First-principles data

formula; space group; case; functional; remark; formation energy per atom [eV atom⁻¹]; experiment
AgHgAsO₃; Cc; -; PBEsol; -; -0.62; -
ScSbO₄; I4̄; -; PBEsol; -; -2.05; -
Cr₂PI; P3m1; -; LDA; doubtful: it includes the strain energy of another functional's geometry; 0.12; -
GeSb₂SeTe₃; Imm2; -; AM05; doubtful: it includes the strain energy of another functional's geometry; -0.06; -
B2 TiCu; Pm3̄m; atoms initially in the CsCl-type arrangement; MACE-MPA-0 (machine-learned potential); -; -0.05; TiCu (P4/nmm): formation enthalpy = -22.25 kJ/mol, or -0.1153 eV/atom (calorimetry)
Ag₂CoVF₇; Imma; -; PBE+U; -; -2.27; -
SrMnSn₂; I4/mmm; -; LDA; "not the ground state; doubtful"; -0.13; -
Zr₅AuSn₃; P6₃/mcm; -; PBEsol; -; -0.67; -
MoReSe4; P-6m2; -; vdW-DF-cx; doubtful: it includes the strain energy of another functional's geometry; -0.33; -
In₂GaAlN₄; Cm; -; PBEsol; doubtful: it includes the strain energy of another functional's geometry; -0.45; -
Cd₃Sn₂ZnO₆; P4mm; -; LDA; -; -0.98; -
Ge₂Sc₂SeTe₄; Cm; -; r2SCAN; -; -0.83; -
FeTe; Fm-3m; -; LDA; not the ground state; 0.41; -
Pd₃Cu₃Sn₂; R3m; -; PW91; doubtful: it includes the strain energy of another functional's geometry; -0.21; -
ZrW₂Mo; P2/m; -; SCAN; doubtful: it includes the strain energy of another functional's geometry; 0.10; -
AsGaAlSb₃; Imm2; -; SCAN; doubtful: it includes the strain energy of another functional's geometry; 0.07; -